When ramsdellite TiO2 (Pnma) is calculated with GGA-PBEsol, the volume is 11 Å³ per atom. Experiment gives it a volume of 11.43 Å³/atom (diffraction).
When triclinic CH3N3O2Se (No. 2) ((010) in-plane biaxial strain of +1.6%) is calculated with rVV10, the volume is 12 Å³ per atom.
We ran r²SCAN on cubic CdCu4Ti (No. 216) and found that its volume is 14 Å³ per atom.
When trigonal MoWSe3Te (No. 164) is calculated with rev-vdW-DF2, the volume is 22 Å³ per atom.
We ran HSE on rhombohedral Al2Au2Mg2Sr (No. 166) and found that its volume is 23 Å³ per atom.
We ran WC on cubic AuPAs (No. 198) and found that its volume is 19 Å³ per atom.
When orthorhombic NbHf3CN3 (No. 38) is calculated with r²SCAN, the volume is 12 Å³ per atom.
We ran GGA-PBEsol on tetragonal Al3B2Sb5 (No. 119) ((001) in-plane biaxial strain of -4.5%) and found that its volume is 23 Å³ per atom.
When rhombohedral WY6S12 (No. 148) ((0001) in-plane biaxial strain of -0.8%) is calculated with HSE, the volume is 23 Å³ per atom.
We ran r²SCAN on tetragonal FeCaSrBaO6 (No. 129) and found that its volume is 13 Å³ per atom.
When cubic Li6PO5Br (No. 216) is calculated with GGA-PBEsol, the volume is 11 Å³ per atom.
When ZrNiAgSi2 (I-4m2) is calculated with GGA-PBEsol, the volume is 15 Å³ per atom.
We ran GGA-PBEsol on orthorhombic ZnCuRuMg (No. 47) and found that its volume is 14 Å³ per atom.
When trigonal AlGa5N3P3 (No. 156) is calculated with PET-MAD-S 1.6 (machine-learned potential), the volume is 15 Å³ per atom.
When gamma-Ti3O5 (No. 15) (uniaxially strained by -1.2% along [100]) is calculated with GFN1-xTB (tight binding), the volume is 9 Å³ per atom. Measurements on unstrained Ti3O5 (C2/c) find a volume of 10.68 Å³/atom (300 K, diffraction).
We ran SevenNet-l3i5 (machine-learned potential) on Ni5CdP (P4/mmm) and found that its volume is 13 Å³ per atom.
We ran HSE06+D3 on trigonal Bi3ScSb2Te9 (No. 156) (uniaxially strained by -0.5% along [11-20]) and found that its volume is 33 Å³ per atom.
We ran HSE on tetragonal Bi2Sc2TeSe (No. 99) ((100) in-plane biaxial strain of +2%) and found that its volume is 26 Å³ per atom.
When tetragonal UGeSe (No. 139) is calculated with MACE-MPA-0 (machine-learned potential), the volume is 22 Å³ per atom. In experiments on it, the volume is 21.87 Å³/atom (diffraction).
We ran r²SCAN on orthorhombic AlHf7C2N2 (No. 25) and found that its volume is 15 Å³ per atom.
When hexagonal Ni3FeSi2 (No. 187) is calculated with GGA-PBEsol, the volume is 11 Å³ per atom.
When V5Mn4Cu (P4/mmm) is calculated with SevenNet-l3i5 (machine-learned potential), the volume is 12 Å³ per atom.
We ran BEEF-vdW on β-Pt2Si and found that its volume is 15 Å³ per atom. As measured, Pt2Si (I4/mmm) has a volume of 15.49 Å³/atom (diffraction).
When trigonal InSiTe3 (No. 162) is calculated with SevenNet-l3i5+D3(BJ) (machine-learned potential), the volume is 31 Å³ per atom.
We ran r²SCAN on CuAu2Sn4 (R-3m) and found that its volume is 23 Å³ per atom.
When PbGeBr4 (P2/m) is calculated with r²SCAN+rVV10, the volume is 32 Å³ per atom.
We ran MACE-MPA-0 (machine-learned potential) on trigonal CuNi3Ca2SiGe (No. 156) and found that its volume is 18 Å³ per atom.
We ran EAM (force field) on rhombohedral Ni3Pt2Co2 (No. 166) (uniaxially strained by -2.4% along [1-100]) and found that its volume is 12 Å³ per atom.
When monoclinic ScSbSe3 (No. 11) ((001) in-plane biaxial strain of -0.8%) is calculated with rVV10, the volume is 27 Å³ per atom.
When tetragonal Zn2SiS4 (No. 122) is calculated with r²SCAN, the volume is 20 Å³ per atom.
When cubic InN (No. 216) (pressurized to 15 GPa) is calculated with B3LYP, the volume is 15 Å³ per atom. Measurements on InN (P63mc) at ambient pressure find a volume of 15.39 Å³/atom (diffraction).
We ran GGA-PBEsol on tetragonal TiTaSi (No. 129) and found that its volume is 16 Å³ per atom.